Computed values

## MgO (Fm-3m), -0.8% uniaxial strain along [110]
r2SCAN results
density ρ: 3.621 g/cm³
average distance from each atom to its closest neighbor: 2.094 Å
shortest center-to-vertex distance in the O coordination polyhedron: 2.094 Å
largest O–ligand distance in the first coordination shell: 2.107 Å
mean transverse strain ε_trans: 0.138 %
expt.: unstrained MgO (periclase, Fm-3m): density = 3.6 g/cm³ (298 K)

## Cu1 Na2 Rb1 S2 (I4/mmm)
PBEsol results
cell volume per atom: 26.7 Å^3/atom

## Bi1 Mg2 Na2 Sb1 (P4mm)
vdW-DF results
enthalpy of formation: -0.51 eV per atom

## Pb4Si3C (P3m1)
HSE12 results
single-crystal elastic constant C33: 134.9 GPa
single-crystal elastic constant C44: 28.20 GPa
Poisson's ratio from the Hill-averaged bulk and shear moduli: 0.248
longitudinal wave velocity of the polycrystalline aggregate: 3.782 km/s
transverse acoustic velocity v_T in polycrystalline form: 2.189 km/s
θ_D from the mean sound velocity: 242.7 K

## SrZnO2 (Pnma), at 8 GPa
LDA results
calculated bandgap energy: 2.17 eV
expt.: SrZnO2 (Pnma): band gap = 3.95 eV (nanostructure, optical absorption edge)

## gallium vanadate (F4̄3m)
PBEsol results
remark: doubtful
CBM effective mass: 6.20 m_0

## Cl1 H2 Lu1 S2 (P2₁/m)
HSE06 results
cell volume per atom: 18.8 Å^3/atom

## Ba1 N2 Ti1 (P4/nmm)
LDA results
remark: doubtful
m_h* (harmonic average over directions): 0.691 m_0

## CaPdRhP2 (I-4m2)
PBEsol results
basal-plane ρλ: 29.29 10⁻¹⁶ Ω m²
c-axis resistivity–mean free path product: 10.32 10⁻¹⁶ Ω m²
Poisson's ratio from the Hill-averaged bulk and shear moduli: 0.344
longitudinal wave velocity of the polycrystalline aggregate: 5.587 km/s
transverse acoustic velocity v_T in polycrystalline form: 2.721 km/s
θ_D from the mean sound velocity: 363.5 K

## In2 O2 Sn5 Ti1 (I4/mmm)
LDA results
calculated bandgap energy: 0.00 eV

## Co1 Fe3 Nb2 (R3̄m)
PBEsol results
remark: without LO-TO splitting
highest Γ-point phonon frequency: 339 cm^-1

## In2 Mg1 Se6 Zn2 (P1), (100)-plane biaxial strain: -1%
HSE06 results
lowest q = 0 optical phonon frequency ν_opt (minus sign if imaginary): 46.71 cm^-1

## MoPd4 (I4/m), +3% biaxial strain in the (001) plane, other dimensions held
HSE06 results
remark: without LO-TO splitting
highest Γ-point phonon frequency: 193 cm^-1

## C5 Nb2 Si2 Ti1 (P3m1)
HSE06 results
DOS within ~0.2 eV of E_F: 0.322 states/eV per atom

## Au4 Bi2 P1 Sb1 (I4̄)
PBEsol results
calculated bandgap energy: 0.00 eV

## Br4 Ca1 Sr1 (Cmmm), at the lattice parameters of SrCaCl₄
PBEsol results
remark: without LO-TO splitting
highest Γ-point phonon frequency: 274 cm^-1